Calculations on WGeSi [#107] with PBEsol yield a formation energy from the elements of -0.21 eV atom⁻¹.
Calculations on CuBa2HgO4 [#123] (+1.5% (001) biaxial strain) with PBEsol yield a density of electronic states g(E) within roughly 0.2 eV on either side of the Fermi level of 0.094 states/eV per atom, a strain-induced change in total energy of 3.863 meV atom⁻¹ and an average in-plane stress (tensile positive) of 2.445 GPa.
Calculations on ordered Sn0.5Ge0.25Si0.25O2 [#35] with PBE yield an orientationally averaged effective hole mass (harmonic average) of 1.552 m₀.
With r²SCAN, we obtain for a two-dimensional structure of GeAsSe a theoretical VBM–CBM gap of 2.24 eV.
Calculations on ordered W0.5Mo0.5SeTe [#156] with PBE (remark: doubtful: it includes the strain energy of another functional's geometry) yield a formation energy from the elements of -0.32 eV atom⁻¹.
Calculations on HfNbSi2 [Pmmn] with PBE yield a formation energy from the elements of -0.42 eV atom⁻¹.
With PET-OMat-S (machine-learned potential), we obtain for Ir3Pt5Si8 [#6] (4.5 GPa) a cell volume per atom of 14.7 Å3/atom.
With PBEsol, we obtain for SiO2 [#70] (uniaxial strain ε = +0.5% along [100]) a maximum first-shell bond length around oxygen of 1.628 Å and an average lateral strain of -0.157 %.
With PBEsol, we obtain for Mg2Zn2SSe3 [P3m1] (+0.5% biaxial strain in the (0001) plane) a static dielectric constant ε0 of 8.6.
With PBEsol, we obtain for ordered Sc0.5Ga0.5N [#156] (remark: without LO-TO splitting) a highest Γ-point phonon frequency of 617 cm⁻¹.
With PBEsol, we obtain for t-ZrO2 (remark: without LO-TO splitting) a highest Γ-point phonon frequency of 642 cm⁻¹. Measurements on ZrO2 (P42/nmc) find a highest zone-centre phonon of 648 cm⁻¹ (tetragonal, powder, Raman spectroscopy).
With r2SCAN+D3(BJ), we obtain for Mo4Se3S5 [Cm] (-3.6% biaxial strain in the (100) plane, other dimensions held) (remark: doubtful) an electron effective mass m* of 0.47 m₀.
With PBE0@PBE, we obtain for ordered In0.5Ga0.375Al0.125N [#81] a theoretical minimum direct band gap of 2.019 eV.
Calculations on tetragonal WSi2 [I4/mmm] (-1.5% biaxial strain in the (100) plane) with AM05 (remark: without LO-TO splitting) yield a highest Γ-point phonon frequency of 480 cm⁻¹. Experimentally, WSi2 (I4/mmm) has a highest zone-centre phonon of 450 cm⁻¹ (film, Raman scattering).
With r²SCAN, we obtain for cubic Laves phase NaAu2 (lattice fixed to that of Au2Pb) a density of electronic states g(E) within roughly 0.2 eV on either side of the Fermi level of 0.254 states/eV per atom.
Calculations on ordered Nb0.5Ta0.5Si [#47] (lattice fixed to that of VTaSi2) with LDA yield a density of electronic states g(E) within roughly 0.2 eV on either side of the Fermi level of 0.443 states/eV per atom and a Fermi-surface average of vF of 7.440 10⁵ m/s.